Computed values

MnP (Pnma, #62) by SevenNet-0 (machine-learned potential) -> formation energy -0.63 eV per atom; vs expt.: formation enthalpy = -96.3 kJ/mol (powder)
NbSTe (R3m), sheet, 3 layers by PBE -> density of states within about 0.2 eV of the Fermi level 1.061 states/eV per atom
AlCuSiSe₄ (I-4, #82), neutral antisite Cu on the Si sublattice, 35-atom host supercell by HSE06 -> theoretical widest gap near the Fermi level 1.764 eV, theoretical gap between filled and empty levels 0.595 eV, largest spin moment on one atom 0.371 μB
LaSi2NbO8 (I-4m2), (100) surface, 3.4 Å film by HSE06@PBE -> theoretical band gap 3.50 eV